First-principles data

Sr<sub>2</sub>HfFeO<sub>6</sub> [Fm-3m]; DFT-PBE (remark: doubtful: it includes the strain energy of another functional's geometry); formation energy per atom -2.6 eV per atom
GaAlBN<sub>3</sub> [Cm]; MACE-MPA-0 (machine-learned potential) (remark: doubtful: it includes the strain energy of another functional's geometry); formation energy per atom -0.6 eV per atom
Ag<sub>3</sub>Pd<sub>3</sub>Sn<sub>2</sub> [Pm]; DFT-r2SCAN (remark: doubtful: it includes the strain energy of another functional's geometry); formation energy per atom -0.2 eV per atom
cubic perovskite barium zirconate; DFT-PBE (remark: doubtful: it includes the strain energy of another functional's geometry); formation energy per atom -3.3 eV per atom [observed: formation enthalpy = -1779.5 kJ/mol (298 K)]
HfZrN2 [P-6m2]; optB88-vdW (remark: doubtful: it includes the strain energy of another functional's geometry); formation energy per atom -1.9 eV per atom
MnMoPAs [P3m1]; MACE-MPA-0 (machine-learned potential) (remark: not the ground state); formation energy per atom -0.4 eV per atom
SnSi<sub>5</sub> [C2/m]; DFT-PBE (remark: doubtful: it includes the strain energy of another functional's geometry); formation energy per atom 0.1 eV per atom
In<sub>5</sub>Sn [R32]; PET-MAD-S 1.6 (machine-learned potential); formation energy per atom 0.1 eV per atom
HfTi<sub>3</sub>Si<sub>3</sub>Ge [Pm]; rev-vdW-DF2 (remark: doubtful: it includes the strain energy of another functional's geometry); formation energy per atom -0.7 eV per atom
TiMoN [I4<sub>1</sub>md]; DFT-PBE; formation energy per atom -0.8 eV per atom
V<sub>3</sub>CuP<sub>4</sub>O<sub>16</sub> [Pm]; PBE+U; formation energy per atom -2.5 eV per atom
Pb2TiSnO6 [Pmm2]; MACE-MPA-0 (machine-learned potential); formation energy per atom -2.0 eV per atom
In<sub>2</sub>AlGaP<sub>3</sub>As [Cm]; PBEsol+D3(BJ) (remark: doubtful: it includes the strain energy of another functional's geometry); formation energy per atom -0.3 eV per atom
dinickel phosphide [Pnma]; DFT-PBEsol; formation energy per atom -0.5 eV per atom [observed: Ni2P (P-62m): formation enthalpy = -44 kcal/mol (298 K)]
LuCo<sub>6</sub>Sn<sub>6</sub> [P6/mmm]; DFT-PBE; formation energy per atom -0.1 eV per atom
cadmium fluoride [P-3m1]; DFT (LDA); formation energy per atom -2.6 eV per atom [observed: CdF2 (Fm-3m): formation enthalpy = -164.9 kcal/mol, or -2.384 eV/atom (298 K)]
Pb<sub>2</sub>CGe [P3m1]; LAK; formation energy per atom 1.0 eV per atom
Ru<sub>2</sub>Pt [R32]; r2SCAN+rVV10 (remark: doubtful: it includes the strain energy of another functional's geometry); formation energy per atom 0.1 eV per atom
Rb<sub>2</sub>NiTe<sub>2</sub> [Immm]; RPBE (remark: doubtful: it includes the strain energy of another functional's geometry); formation energy per atom -0.6 eV per atom
Ba3SrO2I4 [Cm]; DFT-PBE; formation energy per atom -2.3 eV per atom
D022 vanadium trialuminide; MACE-MPA-0 (machine-learned potential); formation energy per atom -0.3 eV per atom [observed: formation enthalpy = -0.288 eV per atom (at 298 K, by calorimetry)]
AlGaP<sub>2</sub> [P3m1]; vdW-DF-cx (remark: doubtful: it includes the strain energy of another functional's geometry); formation energy per atom -0.5 eV per atom
PtPdNi<sub>2</sub>Ge<sub>4</sub> [Pm]; SevenNet-l3i5 (machine-learned potential); formation energy per atom -0.4 eV per atom
1T-chromium diselenide; DFT-PBE (remark: doubtful: it includes the strain energy of another functional's geometry); formation energy per atom -0.5 eV per atom
YZrNO<sub>2</sub> [Pmma]; DFT-PBE (remark: doubtful: it includes the strain energy of another functional's geometry); formation energy per atom -2.6 eV per atom
YAlN<sub>2</sub> [P4/mmm]; DFT (LDA); formation energy per atom -1.4 eV per atom
WSnS<sub>4</sub> [P-3m1]; DFT (LDA) (remark: doubtful: it includes the strain energy of another functional's geometry); formation energy per atom -0.5 eV per atom
MoAg [P-6m2]; PW91; formation energy per atom 0.5 eV per atom
Nb2Se5 [I4/mmm]; vdW-DF-cx; formation energy per atom -0.2 eV per atom
BaSrZr<sub>2</sub>O<sub>6</sub> [P4/mmm]; DFT-PBE; formation energy per atom -3.3 eV per atom
Sc<sub>3</sub>InN<sub>4</sub> [Fmmm]; DFT-PBE (remark: doubtful: it includes the strain energy of another functional's geometry); formation energy per atom -1.5 eV per atom
Nb2O5 [I4/mmm]; DFT-PBEsol; formation energy per atom -2.6 eV per atom [observed: Nb2O5 (high-temperature form, P2/m): formation enthalpy = -454 kcal/mol (298 K)]